PBE run on MnI₂, two-dimensional (2D) nanosheet finished: average nearest-neighbor distance = 2.914 Å, thickness d from the bottommost to the topmost atom = 3.305 Å, unit-cell edge length a = 4.158 Å, average of the 4 shortest interatomic distances from the Mn site = 2.914 Å
PBE run on CuGaSe2 (P4/mmm) finished: volume per atom = 19 Å³/atom; vs experiment: CuGaSe2 (I-42d): volume 21.76 Å³/atom (293 K, diffraction)
EAM (force field) run on L12 Au₃Ni, under 6 GPa pressure (remark: without LO-TO splitting) finished: highest optical phonon frequency at Γ = 170 cm-1
PW91 run on rutile SnO₂ (#136), -0.75% uniaxial deformation along [100] finished: volume per atom = 13 Å³/atom; vs experiment: unstrained SnO2 (P42/mnm): volume 11.92 Å³/atom (diffraction)
LDA run on Pt₄Bi₇Sb (#146) finished: mean density of states in a window of roughly ±0.4 eV centred on EF = 0.342 states/eV per atom
PBEsol run on Zr₂Rh (#140), -2.25% biaxial strain in (001), no Poisson relaxation finished: mean density of states in a window of roughly ±0.2 eV centred on EF = 1.254 states/eV per atom, energy relative to the unstrained structure = 21.27 meV/atom, avg. in-plane stress (+ = tension) = -8.414 GPa
PET-MAD-S 1.6 (machine-learned potential) run on Ta₆NbC₇ (#166), -1% isotropic strain within the (0001) plane finished: volume per atom = 11 Å³/atom
GW (G0W0@PBE) run on MoN2 (P63/mmc) finished: computed Eg (direct) = 1.651 eV
r²SCAN run on CdPbS2 (P4/mmm), at 2 GPa finished: mean density of states in a window of roughly ±0.2 eV centred on EF = 0.101 states/eV per atom
PBE run on Ti₃SiO₈ (#65) finished: ΔEf = -2.9 eV atom⁻¹
HSE06@PBE run on beta-InSe, -4.5% isotropic strain within the (0001) plane finished: computed Eg (direct) = 1.813 eV; vs experiment: InSe (P63/mmc): band gap 1.34 eV (as the energy of the lowest free exciton, at 17 K, by optical absorption, on a single crystal)
LDA run on TiSnSi₂O₈ (#115) finished: ΔEf = -2.6 eV atom⁻¹